We ran ensemble Monte Carlo (on r²SCAN's valleys corrected by HSE06) on As4BeIn6Se4 [F-43m] (bands: hse06, direction: fastest, kelvin: 300, field: 100, length: 50) and found that its mean velocity of electrons over their first 50 nm at 100 kV/cm is 4.02 10⁷ cm/s and its electron mobility along the field by Monte Carlo is 1800 cm²/(V s).
When InLuSe2 [R-3m] is calculated with r2SCAN meta-GGA, the energy of formation is -1.44 eV/atom.
When GeSi4Sr [P-3m1] is calculated with r2SCAN meta-GGA, the energy of formation is -0.21 eV/atom.
When AlMg2N4Sb(123) [I-4] is calculated with r2SCAN meta-GGA (remark: may be polar), the surface energy is 2.27 J/m2.
We ran r2SCAN meta-GGA on CuInS5Zn3 [P1] and found that its net moment is 0.00 μB/atom.
When CoNbSn half-Heusler is calculated with r2SCAN meta-GGA, the shear modulus is 86 GPa and the Young's modulus is 220 GPa.
We ran r²SCAN+rVV10 on NdPrTe2 [P-3m1] and found that its density is 6.87 g/cm³, its energy above competing phases is 32 meV/atom and its states at Fermi level is 0.61 per eV per atom.
We ran r²SCAN+rVV10 on Al4As2GeK2Si [P3m1] and found that its net moment is 0.00 μB/atom.
When C31Si29 [Cm] is calculated with DD-RSH-CAM, the computed band gap is 3.11 eV.
When CaO6Sn2Sr [R-3] is calculated with r2SCAN meta-GGA, the volume is 14.0 Å³/atom.
We ran Boltzmann equation in PET-OMat, on a structure that the potential relaxed and DFT didn't on Mn2In2O7 [Fd-3m] (temperature: 300, grain: 50) and found that its mean lattice thermal conductivity at 300 K by the Boltzmann equation in a learned potential is 3.18 W/(m K), its lattice thermal conductivity in its best direction at 300 K by the Boltzmann equation in a learned potential is 3.18 W/(m K), its lattice thermal conductivity in its worst direction at 300 K by the Boltzmann equation in a learned potential is 3.18 W/(m K), its ratio of the best direction's lattice thermal conductivity to the worst's at 300 K by the Boltzmann equation in a learned potential is 1.00, its mean lattice thermal conductivity with one isotope of each element at 300 K by the Boltzmann equation in a learned potential is 3.18 W/(m K) and its mean width of the phonons, as a share of their frequency, at 300 K by the Boltzmann equation in a learned potential is 4.21 %.
We ran HSE06 hybrid DFT on BiLi2Na [Fm-3m] and found that its computed least direct gap is 1.13 eV.
We ran r²SCAN+rVV10 on La4O4TeSe [Cmmm] and found that its volume is 21.3 Å³/atom.
When AlB2-type B2Sc is calculated with DFT (PBEsol), the phonon-limited resistivity at 300 K along the best direction is 7.23 μΩ cm, the ratio of the highest to the lowest resistivity by direction is 1.16, the phonon-limited resistivity at 77 K by Ziman's formula is 0.18 μΩ cm, the rise of the phonon-limited resistivity with temperature at 300 K is 0.562 % per K, the Drude lifetime of the electrons at 300 K is 20.1 fs and the plasma energy in PBEsol is 5.67 eV.
When CoNi [R-3m] is calculated with r2SCAN meta-GGA, the bulk modulus is 224 GPa.
When CaP2SrZn [Cmc21] is calculated with HSE06 hybrid DFT, the density-of-states mass of the holes in HSE06 is 0.60 mₑ, the density-of-states mass of the electrons in HSE06 is 1.34 mₑ, the complexity factor of the holes in HSE06 is 1.7, the hole mass in HSE06, in the lightest direction is 0.18 mₑ, the hole mass in HSE06, in the heaviest direction is 1.27 mₑ and the least vertical distance from the holes' band to the next, near its edge, in HSE06 is 0.30 eV.
We ran linear response in r²SCAN on Nb2Zr [P4/nmm] and found that its electron-phonon coupling λ is 1.80.
When AlRh4Sc3 [P4/mmm] (spin-orbit: if heavy) is calculated with r2SCAN meta-GGA, the logarithmic mean energy of the phonons that couple in r2SCAN, with any correction for spin-orbit coupling is 19.2 meV and the product of λ and the phonons' mean square energy is 52 meV².
When TiGeSi [C2/c] is calculated with phonons alone in r²SCAN, at 300 K, the mean free path of electrons at 300 K is 10.9 nm and the phonon-limited resistivity at 300 K is 13.20 μΩ cm.
When CmVO4 [P21/c] (temperature: 600) is calculated with r²SCAN+U (remark: without scattering by spins), the lattice thermal conductivity in its best direction at 600 K by the Boltzmann equation in r2SCAN+U is 1.54 W/(m K), the mean lattice thermal conductivity with one isotope of each element at 600 K by the Boltzmann equation in r2SCAN+U is 1.38 W/(m K), the lattice thermal conductivity along a at 600 K by the Boltzmann equation in r2SCAN+U is 1.29 W/(m K), the lattice thermal conductivity along b at 600 K by the Boltzmann equation in r2SCAN+U is 1.31 W/(m K) and the lattice thermal conductivity along c at 600 K by the Boltzmann equation in r2SCAN+U is 1.53 W/(m K).
When ZnGeO3 [Pca21] is calculated with r2SCAN meta-GGA, the shear modulus is 115 GPa and the Young's modulus is 295 GPa.
We ran r2SCAN meta-GGA on AlGeTc [I4mm] and found that its energy of formation is -0.46 eV/atom.
When B4NbY [Pbam] is calculated with r2SCAN meta-GGA, the energy of formation is -0.68 eV/atom.
When BaNa2O [P4/nmm] is calculated with r2SCAN meta-GGA, the net moment is 0.00 μB/atom.
We ran r2SCAN meta-GGA on FePt3Be2 [P4/mmm] and found that its bulk modulus is 224 GPa.
When CoNaO2 [P63mc] is calculated with Boltzmann equation in r²SCAN+U, the share of the lattice thermal conductivity that is tunnelling between modes at 300 K by the Boltzmann equation in r2SCAN+U is 0.00 %, the ratio of the best direction's lattice thermal conductivity to the worst's at 300 K by the Boltzmann equation in r2SCAN+U is 4.54, the lattice thermal conductivity in its worst direction at 300 K by the Boltzmann equation in r2SCAN+U is 10.70 W/(m K), the mean width of the phonons, as a share of their frequency, at 300 K by the Boltzmann equation in r2SCAN+U is 0.70 %, the mean lattice thermal conductivity at 300 K by the Boltzmann equation in r2SCAN+U is 35.95 W/(m K) and the mean lattice thermal conductivity in r2SCAN+U at 300 K in grains of 20 nm is 13.5 W/(m K). As measured, CoNaO2 (R-3m) has a thermal conductivity of 37 W/(m K) (in the basal plane, 300 K).
When HfPS2Sc [P3m1] is calculated with r2SCAN meta-GGA, the shear modulus is 18 GPa and the Young's modulus is 46 GPa.
When HfO9ThV2 [Cmc21] is calculated with r²SCAN+U, the net moment is 0.00 μB/atom.
We ran Boltzmann equation in r²SCAN on Ba2Sb4Si [C2/m] and found that its share of the lattice thermal conductivity that is tunnelling between modes at 300 K by the Boltzmann equation in r2SCAN is 8.35 % and its mean width of the phonons, as a share of their frequency, at 300 K by the Boltzmann equation in r2SCAN is 1.90 %.
We ran r2SCAN meta-GGA on Os7Pr22ThTl4 [P63mc] (remark: 4f moments left out) and found that its net moment is 0.00 μB/atom.
When IrRe7 [P-6m2] is calculated with r2SCAN meta-GGA, the density is 21.29 g/cm³, the energy above competing phases is 7 meV/atom, the cohesive energy is 7.60 eV/atom and the states at Fermi level is 0.69 per eV per atom.
We ran r2SCAN meta-GGA on ZnGa2SnP4 [Pmn21] and found that its shear modulus is 50 GPa and its Young's modulus is 123 GPa.